Calculated properties

Calculations on tetragonal CuInSiTe4 (I-4, No. 82) with r²SCAN yield a calculated energy gap of 1.3 eV. Calculations on inverse trirutile Cr2WO6 (P42/mnm, No. 136) with r²SCAN+U yield a volume per atom of 10 Å3/atom. Measurements on it find a volume of 10.28 Å³/atom (diffraction). With rev-vdW-DF2, we obtain for SbNS2F6 (C2/m) a density ρ of 3.08 g/cm^3 and an E_compound − E_competing phases of 63 meV/atom. With r²SCAN, we obtain for orthorhombic Sr2Ga (Pnma, No. 62) (spin-orbit: if heavy) a r2SCAN resistivity of a square wire of width 8 nm at 300 K, including any spin-orbit correction of 145.4 μΩ cm. Calculations on monoclinic AgAsS2 with r²SCAN yield a volume per atom of 21 Å3/atom. Experiment gives it a volume of 20.81 Å³/atom (diffraction). Calculations on ScPt6Sn (P4/mmm) with r²SCAN, with independent particles yield a film k at 248 nm of 2.43 and a thin-film refractive index (n) at λ = 248 nm of 1.81. Calculations on monoclinic Na2Cd2TeO6 (C2/m, No. 12) with BSE on r²SCAN yield an O K-edge linear dichroism of 1.97 Mb and an E_CBM − E_peak for the first O K-edge XANES peak (BSE) of 0.9 eV. Calculations on tetragonal In2GeTe (I-42d, No. 122) with HSE yield a calculated energy gap of 0.5 eV. Calculations on a (310)-oriented surface of cubic Sc12Co6Al (Im-3, No. 204) with r²SCAN yield a work function φ of 3.5 eV. With r²SCANh, we obtain for RbPrO2 (R-3m) a static dielectric constant κ of 16. With r²SCAN, with independent particles, we obtain for orthorhombic Sr2Zn2Al (Immm, No. 71) a film k at 193 nm of 1.48 and a thin-film refractive index (n) at λ = 193 nm of 0.76. With r²SCAN+rVV10, we obtain for Ti(NO3)4 (P21/c) a shear elastic modulus of 7 GPa and a Young's modulus (Y) of 19 GPa. With r²SCAN, we obtain for hexagonal Sc3CuAl3Si2 (P-62m, No. 189) a net spin moment of 0.0 Bohr magnetons per atom. Calculations on orthorhombic Cu3Cr4Te8 (Imm2, No. 44) with r²SCAN yield a volume per atom of 24 Å3/atom. Calculations on tetragonal SrSbSe2F (P4/nmm, No. 129) with HSE06 with spin-orbit coupling yield a signed inversion gap at the HSE06 level (positive if normal, negative if inverted) of 4.14 eV, a bandgap calculated using HSE06 with SOC of 0.07 eV and a topological gap (HSE06) of 0.00 eV. With r²SCAN, we obtain for a (310)-oriented surface of cubic Sc3ZrN3 (I-43m, No. 217) a surface energy per unit area of 1.8 J/m².